| compound | space group | case | experimental value | theory | remark | atomic volume [Å3/atom] |
|---|---|---|---|---|---|---|
| Zn3InAlO6 | R3m | +1% uniaxial strain along [0001] | - | PET-MAD-S 1.6 (machine-learned potential) | - | 11.5 |
| Sn3Ge3N8 | R3 | - | - | PBEsol | - | 13.0 |
| Al$_2$PAs | P$\bar{4}$m2 | - | - | PET-MAD-S 1.6 (machine-learned potential) | - | 21.7 |
| SnSiO4 | Cmmm | +2.4% biaxial strain in the (001) plane | - | PBEsol | - | 10.3 |
| Cd$_2$TiSnO$_6$ | R3 | biaxially strained by -0.8% in the (0001) plane | - | r²SCAN | - | 12.4 |
| Ca$_4$ZrMn$_3$O$_{12}$ | Amm2 | - | - | PBE+U | - | 11.8 |
| Na$_2$NF | P$\bar{6}$m2 | at a pressure of 5 GPa | - | PBEsol | - | 12.8 |
| BaLi$_2$ | P6/mmm | - | - | PBE+D3(BJ) | - | 35.3 |
| K$_2$PtSeS | Pmmm | biaxially strained by -1.6% in the (001) plane | - | PET-OMat-S (machine-learned potential) | - | 25.9 |
| GeSi$_2$N$_4$ | R3m | biaxially strained by +1.2% in the (11$\bar{2}$0) plane | - | GFN1-xTB (tight binding) | - | 9.6 |
| rhombohedral C2 Co1 Ni1 O6 | R-3 | (10-10)-plane biaxial strain: +1.6% | - | PET-OMat-S (machine-learned potential) | - | 9.7 |
| SrMg2Pb | P4/mmm | - | - | PBEsol | - | 29.5 |
| W3Mo5 | Cmm2 | - | - | r²SCAN | - | 15.8 |
| Ge$_2$ZrSnO$_6$ | R3m | at a pressure of 6 GPa | - | PBEsol | - | 13.3 |
| B32 LiIn | - | - | volume 19.53 Å³/atom (diffraction) | PBE | - | 20.3 |
| P2O3 | Pccn | - | P2O3 (P21/m): volume 16.60 Å³/atom (diffraction) | PET-OMAD-S+D3(BJ) (machine-learned potential) | doubtful: it relaxed to a cell whose proportions differ from the given one's by over 8% | 12.9 |
| ScGaN2 | P4/mmm | -0.5% biaxial strain in the (100) plane | - | PBEsol | - | 10.4 |
| β′-AgZn | - | - | volume 15.72 Å³/atom (diffraction) | PBEsol | - | 15.1 |
| Sr6CN2S | P4/mmm | - | - | PBE | - | 25.5 |
| CuPt-ordered In$_2$PAs | - | -0.5% axial strain in the [0001] direction | - | PBE+D3(BJ) | - | 27.2 |
| Na3Ag2 | P4/mmm | at 1 GPa | - | CHGNet 0.3.0 (machine-learned potential) | - | 24.3 |
| YScTa$_2$O$_8$ | P2 | biaxially strained by -0.75% in the (010) plane | - | PET-OMat-S (machine-learned potential) | - | 12.4 |
| Ge$_5$SiN$_8$ | F$\bar{4}$3m | - | - | SevenNet-0 (machine-learned potential) | - | 9.9 |
| HfZrS$_2$Se$_2$ | P3m1 | - | - | PET-MAD-S 1.6+D3(BJ) (machine-learned potential) | - | 23.8 |